Q: What does GGA-PBEsol give for ordered Sn₀.₅Ge₀.₅ (space group R3m, rhombohedral) (+1% biaxial strain in the (0001) plane)?
A: The mean atomic volume is 29.2 Å³/atom.

Task: estimate the r2SCAN meta-GGA result for a freestanding sheet of GeSb₂Se₂Te₂ (-2% uniaxial strain in its plane, at right angles to a shortest lattice vector) (remark: doubtful).
Answer: E_vac − E_VBM 4.47 eV

Q: What does revTPSS give for ZnCd₂SSe₂ (space group Cm, monoclinic)?
A: The calculated minimum direct energy gap is 0.974 eV.

Task: estimate the GGA-PBEsol result for GeSi₃C₃Sn (space group P3m1, trigonal).
Answer: E_f 0.33 eV per atom

Q: What does DFT-LDA give for ordered GaSe₀.₅S₀.₅ (space group P6₃mc, hexagonal)?
A: The E_f is -0.63 eV per atom.

Q: What does GGA-PBE give for Ge₂Pb₃C₃Sn₂ (space group P3m1, trigonal)?
A: The mean atomic volume is 22.6 Å³/atom.

Q: What does GGA-PBE give for BaPI (space group Cc) (+0.8% biaxial strain in the (010) plane)?
A: The distance from iodine to the furthest atom in its first coordination sphere is 2.633 Å and the relative change in the (010) interplanar spacing is -0.960 %.

Q: What does GGA-PBE give for potassium lanthanum zirconium oxide (KLaZr₂O₆) (space group I-42m, tetragonal)?
A: The CBM effective mass is 1.81 m0.

Q: What does PET-OMat-S+D3(BJ) (machine-learned potential) give for wurtzite GaSb (space group P63mc)?
A: The lowest zone-center optical phonon frequency (negative if imaginary) is 36.25 cm-1.

Task: estimate the r2SCAN meta-GGA result for CaFe2O4-type Co₂CaO₄ (+1% uniaxial strain along [100]).
Answer: unit cell dimension a 8.868 Å, unit-cell edge length b 2.902 Å, c-axis length 10.23 Å, density ρ 5.599 g/cc, mean nearest-neighbour distance 1.972 Å and shortest Ca nearest-neighbour distance 2.325 Å
In experiments on Co2CaO4 (Pnma), a = 8.789, b = 2.901, c = 10.282 Å (powder X-ray diffraction, on the paper's own axes).

Task: estimate the PBE+D3(BJ) result for W3SnS7Se (space group P3m1) (remark: doubtful: the gap is so narrow that the bands may be crossed or inverted).
Answer: calculated minimum direct energy gap 1.001 eV

Q: What does PBE+D3(BJ) give for GaAl5P3Sb3 (space group Cm) (-2% uniaxial strain along [010])?
A: The calculated energy gap is 0.00 eV.

Q: What does GGA-PBE give for intermetallic KPdIn (space group F-43m, cubic)?
A: The density ρ is 4.946 g/cc, the mean nearest-neighbour distance is 3.051 Å, the unit cell dimension a is 7.045 Å and the mean bond length between the Pd site and its 8 nearest neighbours is 3.051 Å.

Q: What does MACE-MPA-0 (machine-learned potential) give for ordered W₀.₅Mo₀.₅ (space group R3, rhombohedral) (-1.2% biaxial strain in the (10-10) plane)?
A: The strain energy is 3.272 meV atom⁻¹ and the average in-plane stress (σxx + σyy)/2 (tensile > 0) is -2.908 GPa.

Task: estimate the GGA-PBEsol result for molybdenum niobium nitride (MoNb₂N₃) (space group P-3m1, trigonal).
Answer: density ρ 8.709 g/cc, mean nearest-neighbour distance 2.166 Å, unit cell dimension a 3.088 Å, c-axis length 7.476 Å and mean bond length between the Mo site and its 6 nearest neighbours 2.171 Å

Q: What does rSCAN give for titanium aluminum antimonide (Ti₆AlSb) (space group P-6m2, hexagonal) (at 7.5 GPa)?
A: The electronic density of states near the Fermi level (within about 0.2 eV) is 0.924 states/eV per atom.

Q: What does GGA-PBEsol give for CdZn5SeTe5 (space group P3m1) (+2.4% biaxial strain in the (11-20) plane, other dimensions held)?
A: The strain energy is 11.16 meV atom⁻¹ and the average in-plane stress (σxx + σyy)/2 (tensile > 0) is 2.534 GPa.

Q: What does GGA-PBE give for ZnSnN2 (space group R3m) (remark: doubtful: it includes the strain energy of another functional's geometry)?
A: The E_f is 0.19 eV per atom.

Task: estimate the PET-OMAD-S (machine-learned potential) result for K₂TeOF₄ (space group Cmcm, orthorhombic) (at 5 GPa).
Answer: mean atomic volume 15.3 Å³/atom
When K2TeOF4 (Cmcm) at ambient pressure is measured, the volume is 17.95 Å³/atom (diffraction).

Task: estimate the PET-OMAD-S (machine-learned potential) result for InAl2 (space group P-3m1).
Answer: E_f 0.10 eV per atom

Task: estimate the r2SCAN meta-GGA result for A15 Ti3Ir (space group Pm-3n) (-2.4% uniaxial strain along [111]).
Answer: mean atomic volume 15.6 Å³/atom
As measured, unstrained Ti3Ir (Pm-3n) has a volume of 15.71 Å³/atom (diffraction).

Q: What does SevenNet-l3i5 (machine-learned potential) give for a freestanding sheet of magnesium manganese bromide (MgMnBr₄)?
A: The E_f is -1.26 eV per atom.

Task: estimate the PET-OMat-S (machine-learned potential) result for Na₃BN₂ (space group P2₁/c, monoclinic) (+0.8% biaxial strain in the (100) plane).
Answer: mean atomic volume 14.2 Å³/atom
In the lab, unstrained Na3BN2 (P21/c) shows a volume of 13.87 Å³/atom (diffraction).

Task: estimate the GGA-PBEsol result for zinc gallium scandium oxide (Zn₂GaSc₃O₈) (space group R-3m, rhombohedral).
Answer: static dielectric constant κ 15.5

Q: What does GGA-PBEsol give for intermetallic RhPtCuAl (space group F-43m, cubic) (at 9 GPa)?
A: The electronic density of states near the Fermi level (within about 0.2 eV) is 0.663 states/eV per atom and the average Fermi velocity is 4.093 10⁵ m/s.

Task: estimate the r2SCAN meta-GGA result for intermetallic TiNbAl₄ (space group Amm2, orthorhombic).
Answer: mean atomic volume 15.9 Å³/atom

Task: estimate the PBE+D3(BJ) result for AlP (space group R-3m) (on the lattice of GaP).
Answer: calculated minimum direct energy gap 0.688 eV
Measurements on unstrained AlP (cubic, F-43m) find a smallest direct gap of 3.6 eV (4.2 K, at Γ point).

Q: What does GGA-PBE give for ordered Zr₀.₇₅Ti₀.₂₅O₂ (space group I-42m, tetragonal)?
A: The E_f is -3.33 eV per atom.

Task: estimate the r²SCAN+rVV10 result for AlB₂N₃ (space group Cmcm, orthorhombic) (remark: doubtful).
Answer: CBM effective mass 0.58 m0

Task: estimate the GGA-PBEsol result for Ga₃P₂As (space group P3m1, trigonal).
Answer: E_f -0.37 eV per atom

Q: What does PET-OMAD-S (machine-learned potential) give for Al₅In₂As₅Sb₂ (space group R3m, rhombohedral)?
A: The E_f is -0.25 eV per atom.

Q: What does MACE-MPA-0 (machine-learned potential) give for ordered Ga₀.₅Al₀.₅P₀.₅As₀.₅ (space group R3m, rhombohedral)?
A: The mean atomic volume is 22.1 Å³/atom.